First-principles data

## BaH4O2BrCl (space group Cm)
MACE-MPA-0 (machine-learned potential) results
remark: without LO-TO splitting
ω_max(Γ): 3452 1/cm

## Ge5SiN8 (space group F-43m)
PET-OMat-S (machine-learned potential) results
remark: without LO-TO splitting
ω_max(Γ): 814 1/cm

## BaPtZnIn (space group R3m), +1.5% uniaxial strain along [0001], other dimensions held
DFT (r2SCAN) results
remark: without LO-TO splitting
ω_max(Γ): 182 1/cm

## Fe2NiGa inverse Heusler alloy, on the lattice of Fe2NiSi
DFT-PBEsol results
remark: without LO-TO splitting
ω_max(Γ): 298 1/cm

## SrPtNi (space group Imma)
SevenNet-0 (machine-learned potential) results
remark: without LO-TO splitting
ω_max(Γ): 194 1/cm

## AlS (space group Fmm2)
HSE06+D3 results
remark: without LO-TO splitting
ω_max(Γ): 510 1/cm

## HP-LaPdSn
DFT (r2SCAN) results
remark: without LO-TO splitting
ω_max(Γ): 167 1/cm

## Pd4PtAg4 (space group I4/mmm), +2% uniaxial strain along [001]
DFT (r2SCAN) results
remark: without LO-TO splitting
ω_max(Γ): 176 1/cm

## InAl3N3P (space group Pm)
DFT (r2SCAN) results
remark: without LO-TO splitting
ω_max(Γ): 732 1/cm

## PtNi2Ga3 (space group P4/mmm)
DFT-PBEsol results
remark: without LO-TO splitting
ω_max(Γ): 212 1/cm

## Be4Te3O (space group P-43m)
DFT-PBEsol results
remark: without LO-TO splitting
ω_max(Γ): 553 1/cm

## Cd3HgS2Se2 (space group R3m)
SevenNet-0 (machine-learned potential) results
remark: without LO-TO splitting
ω_max(Γ): 264 1/cm

## BaCa8As6 (space group R-3)
DFT-PBEsol results
remark: without LO-TO splitting
ω_max(Γ): 232 1/cm

## PtNi7 (space group Fm-3m)
hybrid DFT (HSE06) results
remark: doubtful; without LO-TO splitting
ω_max(Γ): 293 1/cm

## Li2ScBiTe4 (space group P2/m)
hybrid DFT (HSE06) results
remark: without LO-TO splitting
ω_max(Γ): 239 1/cm

## NbZn2Ag (space group P4/mmm)
DFT-PBEsol results
remark: without LO-TO splitting
ω_max(Γ): 217 1/cm

## Al3B2As5 (space group R3m), -1.2% biaxial strain in the (10-10) plane
DFT-PBEsol results
remark: without LO-TO splitting
ω_max(Γ): 667 1/cm

## MoSi2-type Zr2Pd
DFT (r2SCAN) results
remark: without LO-TO splitting
ω_max(Γ): 231 1/cm

## MgScZr (space group P3m1)
PET-MAD-S 1.6 (machine-learned potential) results
remark: without LO-TO splitting
ω_max(Γ): 215 1/cm

## Ca4AuCu (space group I422)
DFT (r2SCAN) results
remark: without LO-TO splitting
ω_max(Γ): 195 1/cm

## LaCoIrGe2 (space group I-4m2)
DFT (r2SCAN) results
remark: without LO-TO splitting
ω_max(Γ): 264 1/cm

## LuPt2Si2 (space group I4/mmm), on the lattice of LuCr2Si2
hybrid DFT (HSE06) results
remark: without LO-TO splitting
ω_max(Γ): 461 1/cm

## RhAuCu4 (space group F-43m)
DFT-PBEsol results
remark: without LO-TO splitting
ω_max(Γ): 383 1/cm

## rhombohedral MoS2, +2.4% shear strain between [1-100] and [0001]
PET-OMat-S+D3(BJ) (machine-learned potential) results
remark: without LO-TO splitting
ω_max(Γ): 452 1/cm
experimental value: unstrained MoS2 (P63/mmc): highest zone-centre phonon = 470 cm⁻¹ (300 K, infrared reflectivity)

## Pb5C4Ge (space group Cm)
PET-OMAD-S (machine-learned potential) results
remark: without LO-TO splitting
ω_max(Γ): 511 1/cm

## CoPS (space group Pmn21)
hybrid DFT (HSE06) results
remark: without LO-TO splitting
ω_max(Γ): 504 1/cm

## BaCaAuBi (space group F-43m)
PET-OMAD-S (machine-learned potential) results
remark: without LO-TO splitting
ω_max(Γ): 129 1/cm

## TaNb3V2C3 (space group P3m1)
PET-MAD-S 1.6 (machine-learned potential) results
remark: without LO-TO splitting
ω_max(Γ): 626 1/cm

## Mn2STe (space group Pmn21), at 1.5 GPa
PET-OMat-S (machine-learned potential) results
remark: without LO-TO splitting
ω_max(Γ): 291 1/cm

## Sc2HfTe4 (space group Cmmm)
hybrid DFT (HSE06) results
remark: without LO-TO splitting
ω_max(Γ): 235 1/cm

## B2NP (space group P-4m2), at 2 GPa
DFT (r2SCAN) results
remark: without LO-TO splitting
ω_max(Γ): 996 1/cm

## BeCdZn2Te4 (space group Cm)
DFT-PBEsol results
remark: without LO-TO splitting
ω_max(Γ): 447 1/cm